Calculated properties

Compound & Space group & Case & Functional & Remark & Computed E_g [eV] & measured \\
\hline
MoZrTiSe6 & Cm & - & HSE06 & - & 0.00 & - \\
SnGeSTe & Pm & +3% strain along [010], no Poisson relaxation & HSE06 & - & 1.01 & - \\
CdSnZn2O4 & P2/m & - & AM05 & - & 0.00 & - \\
Y3IrZn2 & P4/mmm & - & LDA & - & 0.00 & - \\
K2AgAuSe2 & C2/m & - & DSH & - & 3.32 & - \\
GaSb3S2Se2Te2 & Cm & - & HSE06+D3(BJ) & - & 0.60 & - \\
RbSeO2F & P21/m & +1.6% equibiaxial strain in (001) & TASK & - & 4.82 & - \\
C5H6N2O4 & P-1 & at 6 GPa & LDA & - & 2.95 & - \\
WNb2Mo4 & R3m & - & PBEsol & - & 0.00 & - \\
SiH4 & I-43m & -2.4% biaxial strain in the (111) plane & revPBE0 & - & 9.02 & - \\
O & P42/mnm & - & r2SCAN+D3(BJ) & - & 2.11 & - \\
ScAg5As & P4/mmm & +1% equibiaxial strain in (001) & HSE06 & - & 0.00 & - \\
CdMoN2 & P63mc & keeping the ZnMoN2 lattice & HSE06 & doubtful & 0.29 & - \\
Ga2AlN3 & P3m1 & - & evGW0@r2SCAN & - & 4.20 & Ga2AlN3 (alloy, P63mc): band gap 4.09 eV (film, photoluminescence peak) \\
Hf3TaSe7Te & P3m1 & - & HSE06 & - & 0.00 & - \\
Cu5AgSe & P4/mmm & - & SG4 & - & 0.00 & - \\